Computed values

When AlO₄ScZn [R3m] (+2.4% uniaxial strain along [0001], other dimensions held) is calculated with MACE-MPA-0 (machine-learned potential), the strain energy per atom is 5.314 meV/atom and the applied uniaxial stress (σ > 0 for tension) is 6.251 GPa.
We ran MEAM (force field) on Mn [R-3m] (+1% biaxial strain in the (0001) plane) and found that its lowest ω_opt(Γ) (< 0 if imaginary) is 77.97 cm-1.
When VWS2Te2 [P-6m2] is calculated with r2SCAN+rVV10, the ρ is 7.149 g/cm3, the nearest-neighbor distance averaged over all atoms is 2.562 Å, the unit-cell parameter a is 3.372 Å, the unit-cell edge length c is 13.07 Å and the mean bond length between the V site and its 6 nearest neighbours is 2.419 Å.
When GaO₆ScZn₃ [R3m] is calculated with DFT-r2SCAN, the lowest ω_opt(Γ) (< 0 if imaginary) is 61.22 cm-1, the average lattice thermal conductivity at 300 K is 19.01 W/m·K, the 300 K lattice thermal conductivity (LTC) transverse to the c axis is 23.90 W/m·K and the mean κ_lat of the monoisotopic crystal at T = 300 K is 19.88 W/m·K.
When Be₃Mg₂S₄Se [Imm2] is calculated with DD-r2SCANH, the theoretical energy band gap is 4.2 eV.
When OS₃Zn₄ [Pmn2₁] is calculated with DFT-r2SCAN, the lowest ω_opt(Γ) (< 0 if imaginary) is 74.56 cm-1, the mean electronic dielectric constant ε∞ is 5.272 and the polarization-averaged long-wavelength refractive index is 2.296.
When C₄HfNb₂V [I4/mmm] is calculated with r2SCAN+D3(BJ)-ATM+SOC (remark: doubtful: it includes the strain energy of another functional's geometry), the formation energy per atom is -0.7 eV atom⁻¹.
We ran DFT-r2SCAN on zincblende InP and found that its bulk modulus K is 68 GPa. Experiment gives it a bulk modulus of 72.9 GPa.
When C₄Ge₂HfTi [P3m1] is calculated with DFT-r2SCAN (remark: doubtful), the hole effective mass (harmonic mean over directions) is 1.383 mₑ.
We ran DFT-PBEsol on BaCd₃Te₄ [Cmmm] and found that its formation energy per atom is -0.6 eV atom⁻¹.
We ran DFT-PBEsol on CuLiSc₂Te₄ [I-42m] and found that its hole effective mass (harmonic mean over directions) is 1.226 mₑ, its Hill shear modulus is 6.01 GPa, its Young's modulus E in the Hill approximation is 17.07 GPa, its C11 is 41.21 GPa and its C12 is 33.78 GPa.
When CScY [P2/m] is calculated with MS-B86bl, the D(E) averaged from about 0.4 eV below to about 0.4 eV above EF is 0.692 states/eV per atom and the energy relative to the composition-weighted average of Y₂C and Sc₂C in their R-3m forms is 21.18 meV/atom.
When AuPSr₂ [R3m] is calculated with BLYP, the electron band mass is 0.35 mₑ.
When GaI₄NaRb₂ [P2/m] (at 4 GPa) is calculated with DFT-r2SCAN, the volume is 35 Å3/atom.
We ran r2SCAN+rVV10 on OZr₄ [Pm-3m] and found that its D(E) averaged from about 0.2 eV below to about 0.2 eV above EF is 0.665 states/eV per atom.
When PdNi2Al [P4/mmm] (-1% uniaxial strain along [001]) is calculated with PET-OMat-S (machine-learned potential), the volume is 12 Å3/atom.
We ran DFT-HSE06 on Al₂GaN₃ [I-4m2] (-3% uniaxial strain along [001]) and found that its theoretical energy band gap is 4.5 eV. When Al2GaN3 (alloy, P63mc) is measured, the band gap is 4.87 eV (film, optical transmittance and reflectance).
When BrCsF₂ [P6₃/mmc] is calculated with DFT (LDA) (remark: doubtful: it includes the strain energy of another functional's geometry), the formation energy per atom is -2.0 eV atom⁻¹.
We ran PET-OMAD-S (machine-learned potential) on Heusler Ru₂SiTi and found that its volume is 13 Å3/atom.
When InNbO₂ [R-3m] is calculated with DFT-PBEsol (remark: without LO-TO splitting), the highest optical phonon frequency at Γ is 497 cm-1.
When In4Al2NAs5 [Pm] is calculated with DFT-PBEsol, the formation energy per atom is -0.2 eV atom⁻¹.
When Cu₂S₃SeSi [P1] is calculated with PET-OMAD-S (machine-learned potential), the lowest ω_opt(Γ) (< 0 if imaginary) is 71.61 cm-1.
When CsKTa2O6 [Fm-3m] is calculated with rMS-RPBEl, the electron band mass is 0.41 mₑ.
We ran DFT-HSE06 on Ta₃W₂ [R-3m] and found that its lowest ω_opt(Γ) (< 0 if imaginary) is 147.4 cm-1.
We ran DFT-PBEsol on Ta₂W₃Zr [P4/mmm] and found that its theoretical energy band gap is 0.0 eV.
We ran DFT-PBEsol on Ge₂La₂OY₂ [I4/mmm] and found that its lowest ω_opt(Γ) (< 0 if imaginary) is 78.17 cm-1, its basal-plane resistivity due to electron-phonon scattering at 300 K is 151.4 μΩ·cm, its c-axis resistivity due to electron-phonon scattering at 300 K is 177.4 μΩ·cm, its EPC constant λ is 0.740 and its conduction-electron mean free path at 300 K is 1.565 nm.
We ran N12 on AuInSn₂ [P4/mmm] and found that its formation energy per atom is -0.1 eV atom⁻¹.
We ran DFT-PBEsol on MoV₅ [P-3m1] (+1.2% biaxial strain in the (0001) plane) (remark: doubtful) and found that its strain energy per atom is 1.678 meV/atom.
We ran DFT-PBEsol on ZnNbF6 [P312] and found that its formation energy per atom is -2.7 eV atom⁻¹.
We ran SevenNet-l3i5+D3(BJ) (machine-learned potential) on AgZn2AlS2O2 [Fmm2] and found that its bulk modulus K is 81 GPa.
We ran DFT-HSE06 on HfO₄Pb [I4₁md] and found that its theoretical energy band gap is 2.4 eV.
When Cs3RbAu2P2 [Pm] (-3% biaxial strain in the (001) plane) is calculated with PET-MAD-S 1.6 (machine-learned potential), the volume is 33 Å3/atom.